We ran r2SCAN meta-GGA on Sc3Th (No. 221) and found that its bulk modulus is 53 GPa.
When ZnHgSeTe (No. 156) is calculated with PET-OMAD-S (machine-learned potential), the bulk modulus is 47 GPa.
We ran PET-OMAD-S (machine-learned potential) on V3Nb2TaN6 (No. 38) and found that its bulk modulus is 309 GPa.
When GaIn3SbP3 (No. 160) is calculated with r2SCAN meta-GGA, the bulk modulus is 64 GPa.
When Zn3CdO4 (No. 8) is calculated with MACE-MPA-0 (machine-learned potential), the bulk modulus is 114 GPa.
When Ir3Ru (No. 221) is calculated with PET-OMAD-S (machine-learned potential), the bulk modulus is 373 GPa. In experiments on Ir0.75Ru0.25 (alloy, Fm-3m), the bulk modulus is 332 GPa (X-ray diffraction in a diamond anvil cell).
When Ta3As2P (No. 63) is calculated with PET-OMAD-S (machine-learned potential), the bulk modulus is 178 GPa.
When ZnMgSiGeO6 (No. 146) is calculated with rigid-ion Morse (force field), the bulk modulus is 199 GPa.
When TeSe (No. 5) is calculated with MACE-MPA-0+D3(BJ) (machine-learned potential) (remark: doubtful: it relaxed to a cell whose proportions differ from the given one's by over 8%), the bulk modulus is 27 GPa.
We ran SevenNet-0 (machine-learned potential) on Zn3Cd2MgO6 (No. 5) and found that its bulk modulus is 115 GPa.
We ran PET-OMAD-S+D3(BJ) (machine-learned potential) on SnTiHf4S12 (No. 2) and found that its bulk modulus is 46 GPa.
We ran PBE+D3(BJ) on Hf3S4Se2 (No. 12) and found that its bulk modulus is 38 GPa.
When BiSbSeS2 (No. 160) is calculated with PBE+D3(BJ), the bulk modulus is 39 GPa.
We ran r2SCAN meta-GGA on Ge4Te3Se (No. 160) and found that its bulk modulus is 33 GPa.
When TiSiC2 (No. 160) is calculated with PET-MAD-S 1.6 (machine-learned potential), the bulk modulus is 181 GPa.
We ran DFT (PBEsol) on PdPtTe4 (No. 14) and found that its bulk modulus is 98 GPa.